| crystal | symmetry | measured | theory | remark | result |
|---|---|---|---|---|---|
| gillespite II (BaFeSi4O10) | - | volume 13.62 Å³/atom (diffraction) | r²SCAN+U | - | volume 14 Å³ per atom |
| NbFe2Rh3 | Cmmm | - | r2SCAN | the magnetic order is undecided | largest atomic moment 3.00 μB; magnetisation 0.77 T; size of the spin polarisation at Fermi level 22 %; lead of parallel spins over the best other order 0.0 meV per magnetic atom |
| monoclinic Bi14Fe12MoO42 | #5 | - | r²SCAN+rVV10 | - | energy of formation -1.5 eV per atom |
| Zr4Mn | I4/m | - | r2SCAN | - | volume 21 Å³ per atom |
| MnGeTeO6 | P-31c | - | HSE06+D3 | - | energy of formation -1.6 eV per atom |
| NaFeSiBO6 | P21 | - | r2SCAN | - | energy of formation -2.2 eV per atom |
| Mn3AlB | P63/mmc | - | r2SCAN | - | bulk modulus 102 GPa |
| hexagonal YAgO2 | #194 | - | r2SCAN | - | shear modulus 31 GPa; Young's modulus 84 GPa |
| NaBiMgIrO6 | R3 | - | HSE06 | - | energy of formation -1.3 eV per atom |
| cubic mercuric fluoride | #225 | - | HSE06 | - | computed least direct gap 2.90 eV |
| (11-22) WC-type vanadium nitride surface | #187 | - | r2SCAN | - | surface energy 3.4 J/m² |
| MnCH3PO3·H2O | Pnma | - | HSE06 | - | computed band gap 5.1 eV |